Simulation summary

Formula	Space group	System	Theory	Result	measured
GeSiSe3	Imma	-	r2SCAN	magnetic moment 0.00 μB/atom	-
orthorhombic Sb2Se3	Pnma	-	r2SCAN+rVV10	bulk modulus B_0 26 GPa	bulk modulus 32.7 GPa (powder, pressure-volume equation of state)
Li2SrCaCu2Si2S8	P1, #1	-	r2SCAN	computed minimum direct band gap 2.76 eV	-
Ag2In4Se7	C2, #5	bands: hse06, direction: fastest, kelvin: 300, field: 20, length: 50	ensemble Monte Carlo (on r2SCAN's valleys corrected by HSE06)	mean electron velocity over the first 50 nm of travel (E = 20 kV/cm) 1.34 10⁷ cm/s; Monte Carlo electron mobility along the field 1200 cm² V⁻¹ s⁻¹	-